First-principles data

InNaTe$_{2}$(101) surface [I4/mcm], 10.8-Å-thick slab | PBE0@PBE | conduction band minimum below the vacuum level 3.51 eV
ordered PtGe$_{0.5}$Si$_{0.5}$(110) surface [P4mm], 4.9-Å-thick slab | PBEsol | mean nearest-neighbour distance 2.455 Å | separation of the film's two opposite outermost atomic planes 2.566 Å | min. internuclear distance 2.435 Å
AuO$_{2}$Rb(100) surface [Cmcm], 9.4-Å-thick slab | PBEsol | mean nearest-neighbour distance 2.183 Å | separation of the film's two opposite outermost atomic planes 7.129 Å | min. internuclear distance 2.002 Å
yttrium tantalate(010) surface [P2/c], 10.7-Å-thick slab | LDA | mean nearest-neighbour distance 1.937 Å | separation of the film's two opposite outermost atomic planes 9.851 Å | min. internuclear distance 1.824 Å
ordered WS$_{1.5}$Se$_{0.5}$ [Cm], sheet, 1 layer thick | PBE+D3(BJ) (remark: doubtful) | ionization potential 5.30 eV
ditungsten boride [I4/mcm], neutral H interstitial (H$_\text{i}$), 24-site supercell | optB88-vdW | D(E) averaged from about 0.4 eV below to about 0.4 eV above E$_{F}$ 0.527 states/eV per atom
CrO$_{4}$Re [P-43m] | AM05 | average volume per atom 13.7 Å³ per atom [expt.: CrO4Re (C2/m): volume = 10.23 Å³/atom (diffraction)]
Hg3SeTe2 [I-4m2], As substituting for Se, 1 in 5 | r2SCAN | ΔE$_{sub}$ 1.05 eV
LiMg$_{7}$ [P-6m2], Cu substituting for Mg (Cu$_\text{Mg}$) (site 3 of 3), +0.5% biaxial strain in the (0001) plane, 1/21 doping | PBEsol | D(E) averaged from about 0.4 eV below to about 0.4 eV above E$_{F}$ 0.369 states/eV per atom
ordered LiTa$_{0.5}$Nb$_{0.5}$O$_{3}$ [R3] | PET-MAD-S 1.6 (machine-learned potential) | mixing energy relative to LiNbO$_{3}$ and LiTaO$_{3}$ in the R3c structure 1.949 meV/atom
Al$_{3}$Cu$_{2}$Ni [P2/m], Fe substituting for Ni (Fe$_\text{Ni}$), site fraction 1/4 | PBE | ΔE$_{sub}$ 0.47 eV
AlF$_{5}$Fe [Immm] | PBE | net magnetic moment μ 0.57 Bohr magnetons per atom